DFT results

[HSE06] CrRh (space group P4/mmm): mean atomic volume = 12 Å^3/atom
[SCAN+rVV10] ordered Mg0.4Cd0.6Se0.4S0.6 (space group Cm) (remark: doubtful: it includes the strain energy of another functional's geometry): energy of mixing ΔE_mix (reference states: Mg2Cd3Se5 and Mg2Cd3S5, both in space group Cm) = 3.116 meV/atom
[HSE06] Ba3Hf3Sb2P4 (space group P-1): mean atomic volume = 27 Å^3/atom
[SOGGA11] ordered Cd0.75Zn0.25O (space group Pm), +5.4% shear deformation between [001] and [010]: softest optical mode frequency at q = 0 (negative if unstable) = 43.29 cm^-1
[HSE12s] NbPt2Zn3 (space group P4/mmm), on the lattice of NbNi2Zn3: density of states N(E) averaged over approximately EF ± 0.2 eV = 0.227 states/eV per atom
[LC-ωPBE+SOC] PbTe (space group P6_3/mmc), biaxial ε∥ = -1.2%, (11-20) plane: calculated band gap = 3.0 eV; vs experiment: unstrained PbTe (phase not stated): band gap 0.32 eV (290 K, direct, at L point)
[PBEsol] SrCuP (space group F-43m): calculated lowest direct bandgap = 0.394 eV
[HSEsol+SOC] BaIn2Ga2 (space group I4/mmm), under 2 GPa: calculated band gap = 0.0 eV
[PET-OMat-S (machine-learned potential)] ordered NbAs0.4P0.6 (space group P-6m2): G_Hill = 108.0 GPa, E_VRH = 268.7 GPa, elastic stiffness coefficient c11 = 250.7 GPa, elastic stiffness coefficient c12 = 111.0 GPa, elastic stiffness coefficient c13 = 123.2 GPa, elastic stiffness coefficient c33 = 391.6 GPa
[vdW-DF3-opt1] Mg2ScZrAu2Ag2 (space group P-4m2) (remark: doubtful: it includes the strain energy of another functional's geometry): enthalpy of formation = -0.5 eV/atom
[r2SCAN0] GaRhF6 (space group R-3): calculated lowest direct bandgap = 5.468 eV
[LDA] MoAs2 (space group C2/m), +4.5% [001] uniaxial strain: mean atomic volume = 17 Å^3/atom; vs experiment: unstrained MoAs2 (C2): volume 16.77 Å³/atom (diffraction)
[r2SCAN+rVV10] ordered SnS0.5Se1.5 (space group P-3m1), at the lattice parameters of Pt2SSe3: average nearest-neighbor distance = 2.596 Å, avg. NN distance at the Sn site (6 neighbors) = 2.611 Å
[r²SCAN] BaAgAuGa2 (space group Imm2): λ = 0.496, electronic mean free path ℓ at 300 K = 7.059 nm
[SevenNet-l3i5 (machine-learned potential)] Li4HfS4 (space group I-42m) (remark: without LO-TO splitting): highest optical phonon frequency at Γ = 433 cm^-1
[PBEsol] WRh (space group Pmma), biaxial ε∥ = -1.2%, (010) plane: density of states N(E) averaged over approximately EF ± 0.2 eV = 0.685 states/eV per atom, average Fermi velocity = 5.405 10⁵ m/s, average of the two in-plane principal stresses (tension taken as positive) = -8.515 GPa
[r²SCAN] Cu2CaSiS3Se (space group Cm): softest optical mode frequency at q = 0 (negative if unstable) = 56.42 cm^-1, ⟨ε∞⟩ = 6.357, zero-frequency electronic refractive index (directional average) = 2.521
[PBEsol] ordered Cd0.25Hg0.75S0.5Te0.5 (space group R3m): mean atomic volume = 30 Å^3/atom
[r²SCAN] ordered Ga0.2Al0.8N (space group R3m), under 8 GPa: mean atomic volume = 10 Å^3/atom
[PBEsol] V3Mn6AlGa2 (space group Immm) (remark: doubtful): enthalpy of formation = -0.3 eV/atom
[PET-OMAD-S (machine-learned potential)] GePb2Te3 (space group P-3m1): softest optical mode frequency at q = 0 (negative if unstable) = 28.84 cm^-1
[PBEsol+SOC] BaInSiH (space group P3m1), at the lattice parameters of BaInGeH: calculated lowest direct bandgap = 0.499 eV
[PBEsol] Cu3TaS2Te2 (space group Cmm2): ε(0) = 9
[B3LYP] In2AlSb3 (space group Imm2): calculated band gap = 1.0 eV
[DD-r2SCANH] Cd2SiTe4 (space group I-42m): calculated lowest direct bandgap = 2.712 eV
[r²SCAN] YAlGe (space group P-6m2): ρ_calc = 5.046 g/cm3, average nearest-neighbor distance = 2.674 Å, lattice parameter a = 4.209 Å, c lattice constant = 4.043 Å, avg. NN distance at the Ge site (3 neighbors) = 2.430 Å
[PBEsol] In2GaBP3Sb (space group Amm2): G_Hill = 41.03 GPa, E_VRH = 104.1 GPa, highest Γ-point phonon frequency of the simulation cell = 590.7 cm^-1, energy of mixing ΔE_mix (reference states: In3BP3Sb and Ga3BP3Sb, both in space group Amm2) = 28.03 meV/atom, Hill-averaged Poisson ratio = 0.269, Vickers hardness predicted by an empirical model = 6.195 GPa
[r²SCAN] Li6PO5I (space group F-43m): enthalpy of formation = -2.3 eV/atom
[rVV10] V2SSe2Te (space group P3m1): enthalpy of formation = -0.6 eV/atom
[r²SCAN] Li3BrI2 (space group I4/mmm): lattice parameter a = 4.146 Å, c lattice constant = 17.71 Å, ρ_calc = 3.868 g/cm3, average nearest-neighbor distance = 2.775 Å, average distance d_avg from Li to the 6 nearest atoms = 2.942 Å
[optB86b-vdW] TiNiCuAl (space group F-43m), biaxial ε∥ = +1%, (001) plane: density of states N(E) averaged over approximately EF ± 0.2 eV = 0.523 states/eV per atom, average Fermi velocity = 3.084 10⁵ m/s, strain energy per atom = 1.215 meV/atom, average of the two in-plane principal stresses (tension taken as positive) = 1.525 GPa
[PBEsol] YLaAl4 (space group F-43m): density of states N(E) averaged over approximately EF ± 0.2 eV = 0.705 states/eV per atom